First-principles data

formula & space group & system & method & remark & electron effective mass [m₀] & lab value \\
\hline
C$_{5}$H$_{5}$NO & P4$_{1}$2$_{1}$2 & - & MS1 & doubtful & 6.18 & - \\
Be$_{2}$Zn$_{3}$Te$_{5}$ & R3m & - & r²SCAN & - & 0.41 & - \\
YSc$_{2}$GaN$_{4}$ & Cm & - & optB88-vdW & - & 0.33 & - \\
C$_{10}$H$_{10}$I$_{4}$N$_{2}$Zn & P2$_{1}$/c & - & r2SCAN+D3(BJ)-ATM & doubtful & 5.36 & - \\
HMnOI & Pmc2$_{1}$ & -3% biaxial strain in the (010) plane & r²SCAN & - & 0.35 & - \\
InNiGaF$_{6}$ & P312 & - & rMS-RPBEl & - & 4.21 & - \\
B2S2O9 & C2 & - & HSE06+D3 & - & 0.60 & - \\
Lu2C2N4O & C2/c & on the lattice of La2C2N4O & r²SCAN & - & 1.12 & - \\
TlNbOBr$_{4}$ & C2 & +1.6% biaxial strain in the (010) plane & r2SCAN+rVV10 & doubtful: the k-points may have missed a band edge, or a crossing of bands & 0.92 & - \\
cristobalite-type germanium dioxide & P4$_{1}$2$_{1}$2 & +3.6% shear strain between [100] and [001] & r²SCAN & - & 0.44 & - \\
hafnium germanate (HfGeO$_{4}$) & Cmmm & - & GGA-PBEsol & - & 0.34 & - \\
Ba2Sr4N3H3 & C2/m & +1.5% biaxial strain in the (010) plane, other dimensions held & HSE & - & 0.60 & - \\
C$_{5}$N$_{4}$ & R3c & at 2 GPa & GLLB-SC & - & 2.11 & - \\
ordered Cd$_{0.4}$Hg$_{0.2}$Zn$_{0.4}$Se & R3m & - & r²SCAN & - & 0.07 & - \\
C$_{16}$H$_{10}$ZnN$_{4}$O$_{2}$ & P$\bar{1}$ & - & r2SCAN+D3(BJ) & doubtful & 6.23 & - \\
magnesium zirconate (MgZrO$_{3}$) & P4mm & - & r²SCAN & - & 0.46 & - \\
AsN9 & R-3 & on the lattice of SbN9 & LDA & - & 2.52 & - \\
2H-YCuO$_{2}$ & P6$_{3}$/mmc & -4.5% biaxial strain in the (0001) plane & LDA (VWN) & - & 0.65 & - \\
Cu2O & Pn-3m & - & BEEF-vdW & - & 0.88 & electron mass 0.99 m_e (cuprite) \\
C$_{4}$H$_{8}$N$_{10}$O$_{8}$ & P$\bar{1}$ & - & HSE06+D3(BJ) & doubtful: the cell isn't fully relaxed & 4.61 & - \\
HfZr$_{2}$Se$_{6}$ & P$\bar{3}$1c & - & r2SCAN+D3(BJ) & - & 0.51 & - \\
ordered Zr$_{0.5}$Ti$_{0.5}$O$_{2}$ & Pmmm & +2.4% uniaxial strain along [010] & rSCAN & doubtful & 1.11 & - \\
NaZrPO$_{5}$ & C2/c & +3.6% biaxial strain in the (001) plane & BLYP & doubtful & 1.57 & - \\
scheelite-type lutetium orthovanadate & - & - & mTASK & - & 2.39 & - \\
Cs$_{2}$Au$_{2}$HfSe$_{4}$ & C222 & on the lattice of Cs2Ag2HfSe4 & LMBJ & - & 0.34 & - \\
Pb$_{3}$Ti$_{2}$SnO$_{9}$ & Cm & - & r²SCAN & doubtful & 1.49 & - \\
Lu3Cu3SeS5 & P31m & +3% shear strain between [1-100] and [11-20] & r²SCAN & doubtful & 0.69 & - \\
WSSe & P3m1 & - & r2SCAN+D3(BJ) & - & 0.41 & - \\
C$_{12}$H$_{12}$Cl$_{4}$N$_{2}$Pt & P$\bar{1}$ & - & GGA-PBEsol & - & 0.89 & - \\
ordered Mg$_{0.5}$Hg$_{0.5}$SnO$_{3}$ & R3 & - & MS1 & - & 0.22 & - \\
CH8N4O4Te & P-1 & -2% biaxial strain in the (100) plane & HSE06+D3(BJ) & - & 0.91 & - \\
BaCuSeF & P4/nmm & - & LDA & - & 0.41 & - \\